Simulation summary

formula & symmetry & case & theory & remark & result & measured \\
\hline
PbSnGe$_2$ & P$\bar{4}$m2 & ε_[100] = +1.5%, uniaxial & LDA & - & volume 28.5 Å³ per atom & - \\
Cu$_2$O & Pn$\bar{3}$m & +3% uniaxial deformation along [111], cell otherwise fixed & PBE+U & - & energy difference ΔE with respect to the unstrained lattice 3.692 meV atom⁻¹; stress along the uniaxial loading direction (positive for tension) 2.820 GPa & - \\
La2ZnZr3O10 & I-4m2 & - & TPSS & - & calculated smallest valence-to-conduction band gap at the same k-point 2.999 eV & - \\
CrMn$_3$SiO$_7$ & P6$_3$ & - & PBE+U & - & magnetic moment per atom 1.42 μB/atom & - \\
MgBrI & P3m1 & ε_[11$\bar{2}$0] = +0.8%, uniaxial & LDA & - & volume 28.6 Å³ per atom & - \\
SnRh$_2$ & Pnma & ε_[010] = -1%, uniaxial & PET-OMat-S (machine-learned potential) & - & volume 16.1 Å³ per atom & unstrained SnRh2 (Pnma): volume = 15.94 Å³/atom (diffraction) \\
Cu$_6$S$_5$Se & P3m1 & - & MACE-MPA-0 (machine-learned potential) & - & volume 18.5 Å³ per atom & - \\
HfZr2TiO8 & C222 & +2.4% biaxial strain in the (001) plane & PW91 & - & volume 14.0 Å³ per atom & - \\
BiLa$_2$Sb$_3$ & Aem2 & -3% equibiaxial strain in (001) & PBEsol & - & lattice constant a 17.44 angstrom; lattice parameter b 6.192 angstrom; unit cell dimension c 6.365 angstrom; density 8.236 g/cm³; mean NN distance 3.068 angstrom; smallest first-neighbour distance of lanthanum 3.169 angstrom & - \\
AlInSb$_2$ & R3m & constrained to the InGaSb$_2$ lattice & PBE & - & calculated band gap 0.17 eV & - \\
In$_2$PAs & P$\bar{4}$m2 & - & GFN1-xTB (tight binding) & without LO-TO splitting & highest Γ-point phonon frequency 326 1/cm & - \\
TiSi$_3$O$_8$ & P3 & - & PBE & - & calculated smallest valence-to-conduction band gap at the same k-point 4.294 eV & - \\
Zn$_3$MgS$_4$ & Pm & - & PBE & - & reciprocal of the direction-averaged inverse hole effective mass 0.456 m0 & - \\
WN & P6$_3$mc & at 8 GPa & PBEsol & - & volume 11.3 Å³ per atom & WN (P-6m2) at ambient pressure: volume = 10.23 Å³/atom (diffraction) \\
RuPd2NiSi4 & Pm & - & PBE & - & formation energy per atom -0.53 eV atom⁻¹ & - \\
rock-salt CaTe & Fm$\bar{3}$m & - & PBEsol & - & Poisson's ratio (Hill) 0.240; longitudinal sound speed in the polycrystalline material 4.097 km/s; speed of sound (shear waves, polycrystal) 2.396 km/s; Debye temperature derived from elastic moduli 251.7 K & - \\
Hf3TiO8 & I-42m & at 12 GPa & PET-OMAD-S+D3(BJ) (machine-learned potential) & - & volume 10.0 Å³ per atom & - \\
V$_2$ZrHfSi$_2$Ge$_2$ & Pmm2 & - & PBEsol & - & lattice constant a 3.991 angstrom; lattice parameter b 13.39 angstrom; unit cell dimension c 4.754 angstrom; density 7.489 g/cm³; mean NN distance 2.623 angstrom; smallest first-neighbour distance of zirconium 2.709 angstrom & - \\
Ga$_4$Mo & Immm & at 2 GPa & AM05 & doubtful & density of electronic states g(E) within roughly 0.2 eV on either side of the Fermi level 0.237 states/eV per atom & - \\
NbP & P$\bar{6}$m2 & - & SCAN & - & volume 15.9 Å³ per atom & - \\
AgHgO & F$\bar{4}$3m & - & PBE & - & C44 3.57 GPa; Poisson's ratio (Hill) 0.445; longitudinal sound speed in the polycrystalline material 2.996 km/s; speed of sound (shear waves, polycrystal) 0.944 km/s; Debye temperature derived from elastic moduli 123.9 K & - \\
InAlS3 & P63/mmc & - & PET-OMat-S (machine-learned potential) & without LO-TO splitting & highest Γ-point phonon frequency 431 1/cm & - \\
ZrHf$_3$Se$_8$ & C2/m & -2% equibiaxial strain in (100) & HSE06 & - & calculated band gap 0.76 eV & - \\
SnZn4O5 & R3m & - & PBE & - & volume 13.6 Å³ per atom & - \\
Au$_7$Ta & Im$\bar{3}$m & - & MACE-MPA-0 (machine-learned potential) & - & formation energy per atom 0.19 eV atom⁻¹ & - \\
GeSi$_4$ & R3m & - & LDA & - & CBM effective mass 0.26 m0 & - \\
PbGe & F$\bar{4}$3m & constrained to the SnGe lattice & AM05 & - & density of electronic states g(E) within roughly 0.2 eV on either side of the Fermi level 0.143 states/eV per atom & - \\
Pt$_2$BaSe$_3$ & P4$_1$2$_1$2 & - & LDA & - & calculated smallest valence-to-conduction band gap at the same k-point 0.689 eV & - \\
AlGaSc$_2$N$_4$ & Cm & - & PBE & - & mean distance between the gallium site and the 6 closest atoms 2.193 angstrom & - \\
Al$_2$GaInSb$_4$ & Pmm2 & at 3 GPa & PBEsol & - & lattice constant a 4.339 angstrom; lattice parameter b 8.697 angstrom; unit cell dimension c 6.104 angstrom; density 5.231 g/cm³; mean NN distance 2.630 angstrom; smallest first-neighbour distance of antimony 2.599 angstrom & - \\
SnHfSr$_2$O$_6$ & I4/m & (001) biaxial strain, ε$_∥$ = +3%, ε$_⊥$ = 0 & PBEsol & - & energy difference ΔE with respect to the unstrained lattice 23.91 meV atom⁻¹; ⟨σ$_∥$⟩ (tension positive) 9.256 GPa & - \\
spinel Si$_3$N$_4$ & - & +5.4% shear, axes [001] and [110] & AM05 & - & energy difference ΔE with respect to the unstrained lattice 25.40 meV atom⁻¹; shear component of the stress tensor 18.06 GPa & - \\